At the DFT-PBEsol level, ClIPb [Pnma] shows a calculated largest spacing between adjacent energy levels near the Fermi level of 2.730 eV and a calculated energy gap between occupied and unoccupied states of 2.730 eV.
At the RPBE level, a 2D sheet of In2SSe (remark: doubtful) shows a VBM depth below vacuum of 6.21 eV.
According to DFT (LDA), Cl6Cs2Ta [Fm-3m] (remark: doubtful: the average over energy may be far from the value at the Fermi level itself, and can even change the other way) has a N(E) within ~0.4 eV of E_F of 0.549 states/eV per atom.
At the PBE+D4 level, the (110) surface of zinc-blende CdSe [F-43m] (8.6 Å film) shows an EA of 4.34 eV. In experiments on CdSe (hexagonal, P63mc), the electron affinity is 4.95 eV.
According to HSE06@PBE, β-GaS has a calculated E_g of 2.24 eV. When it is measured, the band gap is 2.5 eV.
At the DFT-PBEsol level, a neutral O interstitial in beta-Nb2N [P-31m] (27-atom cell, N-rich) shows an energy of formation of -1.57 eV.
According to DFT (LDA), the (11-20) surface of SnGeSb2 [R3m] (9.7 Å film) has a workfunction of 4.58 eV.
According to DFT-PBE, the (11-20) surface of Cs2O [R-3m] (6.4 Å film) has a VBM depth below vacuum of 2.26 eV.
At the PET-MAD-S 1.6 (machine-learned potential) level, Cd2LaNaP4Zn2 [Pm] shows a mean atomic volume of 21.5 Å³/atom.
At the DFT-r2SCAN level, AlAs3Ga5NP2 [Cm] shows an enthalpy of formation of -0.44 eV/atom.
At the DFT-PBE level, the (010) face of Ge2NiPt [P21/m] (3.6-Å-thick slab) shows a calculated E_g of 0.00 eV.
At the PET-MAD-S 1.6 (machine-learned potential) level, substitutional hafnium on the yttrium site (Hf_Y) (site 1 of 2) in AlN5Sc2Y2 [R3m] (1 out of 6) shows a ΔE_sub of -0.99 eV.
According to SCAN, GeSeSn2Te2 [Cm] (remark: doubtful: it includes the strain energy of another functional's geometry) has an enthalpy of formation of -0.20 eV/atom.
At the DFT (LDA) level, β-TaNO [P21/c] shows a shortest interatomic contact of 1.998 Å.
At the DFT-PBEsol level, the (100) surface of HfTiO4 [I-4m2] (5.8 Å film) shows an EA of 4.06 eV.
At the DFT (LDA) level, the (11-20) face of AlGaN2 [R3m] (7.8-Å-thick slab) shows an EA of 3.95 eV.
According to DFT-PBEsol, a (110) film of LaSe (about 8 Å thick, with Lu for the outermost La) has a mean distance to the closest neighbouring atom of 2.840 Å, an out-of-plane distance between the outermost atoms of 6.343 Å and a nearest-neighbour distance from a substitution site to the rest of the slab of 2.679 Å.
At the DFT-PBE level, a neutral hydrogen interstitial defect (H_i) in AlInN3Sc [P3m1] (24 atoms per supercell) shows a largest displacement of a host atom of 0.230 Å.
At the PET-OMat-S (machine-learned potential) level, the (111) surface of alpha′-Ag3In [Pm-3m] (4.8 Å film) shows a specific surface energy of 0.57 J/m².
At the DFT-PBE level, the (11-20) face of AgIrLa2Sb2 [R3m] (9.5-Å-thick slab) shows an EA of 3.26 eV.
At the HSE06@PBE level, the (11-20) face of CdMgTe2 [P3m1] (4.6-Å-thick slab) shows a calculated E_g of 3.25 eV.
At the DFT-PBE level, the (11-20) face of Al5As2P3 [R3m] (5.9-Å-thick slab) (remark: doubtful: it includes the strain energy of another functional's geometry) shows a specific surface energy of 0.88 J/m².
According to r²SCAN+D3(BJ), 1T-HfS2 [P-3m1] has a lattice constant a of 3.620 Å, a c-axis lattice parameter of 5.864 Å, a theoretical density of 6.053 g/cm³, a mean distance to the closest neighbouring atom of 2.534 Å and a mean interlayer d-spacing of 5.864 Å. Experiment gives it a = 3.63, c = 5.854 Å (1T) and a density of 6 g/cm³ (hexagonal).
According to DFT-PBE, a neutral arsenic-on-phosphorus antisite defect (As_P) (site 1 of 3) in a sheet of AsPSi2 (36 atoms per supercell) (remark: doubtful) has an EA of 3.89 eV.